Calculated properties

Compound & Symmetry & System & experimental value & Theory & Remark & Ionization energy [eV] \\
\hline
Ga2AlSb3 & P3m1 & (11-20) surface, 8.8 Å film & - & r2SCAN & - & 4.9 \\
Br5 I1 Mg1 Sn1 & - & 2D sheet & - & LDA & doubtful & 7.0 \\
H1 Si3 Sn1 & - & 2D sheet & - & vdW-DF-cx & - & 4.8 \\
gallium aluminum nitride GaAlN$_{2}$ & - & (11$\bar{2}$0)-oriented film, approximately 8 Å thick, with In on the outermost Ga sites & - & PBEsol & - & 5.3 \\
tin oxide SnO & Pbcm & 2D sheet, N = 2 layers & SnO (P4/nmm): ionisation energy = 4.65 eV (film, p-type, measured in air, photoelectron spectroscopy in air) & HSE06@PBE & - & 5.6 \\
zinc-blende GaP & F-43m & (110) surface, 7.8 Å film & ionisation energy = 6.01 eV ((110) face) & PBEsol & - & 5.4 \\
chalcopyrite AgInTe$_{2}$ (1 1 0) & - & 6.7 Å slab & - & PBE & - & 5.1 \\
hafnium titanium tin sulfide Hf$_{2}$TiSnS$_{8}$ & Pm & 2D sheet, N = 2 layers & - & PBE & doubtful & 6.6 \\
magnesium oxide MgO & - & (0 0 1)-oriented surface, 8.5 Å slab & MgO (Fm-3m): ionisation energy = 6.7 eV (MIES) & PBE+D3 & - & 5.2 \\
Ge1 I8 Pb3 & - & 2D sheet & - & PBEsol & - & 6.1 \\
Hf1 S1 Se1 & P2/m & 2D sheet, 1-layer-thick film & - & rev-vdW-DF2 & - & 5.9 \\
cadmium zinc oxide CdZnO$_{2}$ & R3m & (11$\bar{2}$0)-oriented surface, 6.9 Å slab & - & PBEsol & - & 5.8 \\
Ga2TeS & - & sheet & - & r²SCAN+rVV10 & doubtful & 5.1 \\
S1 Se1 Zr1 & P$\bar{3}$m1 & 2D sheet, N = 3 layers & - & rev-vdW-DF2 & - & 6.0 \\
aluminum nitride AlN & - & (10$\bar{1}$0)-oriented surface, 10.8 Å slab & AlN (P63mc): ionisation energy = 9.5 eV (air-exposed epitaxial film, unchanged after sputter and anneal, synchrotron ARUPS) & LDA & - & 5.9 \\
2H-MoTe$_{2}$ & P6$_{3}$/mmc & 2D sheet, N = 3 layers & MoTe2 (P63/mmc): ionisation energy = 4.9 eV ((0001) face, photoemission) & rev-vdW-DF2 & - & 5.0 \\
β-Si3N4 & P63/m & (0001) surface, 5.8 Å film & - & WC & - & 6.1 \\
Ge1 Si5 (11$\bar{2}$0) & P3m1 & H-terminated 7.8 Å slab & - & HSEsol & - & 5.1 \\
GeSiN2O & P21 & (100) surface, 19.2 Å film & - & PBEsol & - & 6.9 \\
rock-salt AgCl & Fm-3m & (001) surface, 16.3 Å film & AgCl (Fm-3m): ionisation energy = 6 eV (photoemission threshold) & HSE06@PBE & - & 6.6 \\
Sb2POCl & P4/nmm & (100) surface, 7.8 Å film & - & PBE & - & 4.7 \\
H1 In1 O2 (1 0 0) & Pmn2$_{1}$ & 9.9 Å slab & - & PBEsol & - & 6.5 \\
O4 Si1 Sn1 (1 0 0) & Pmn2$_{1}$ & 5.9 Å slab & - & LDA & - & 8.0 \\
As1 Ga1 In1 N1 & - & (11$\bar{2}$0)-oriented film, ~7 Å thick, indexed on the ordered crystal's axes, outermost As replaced by P & - & LDA & - & 4.9 \\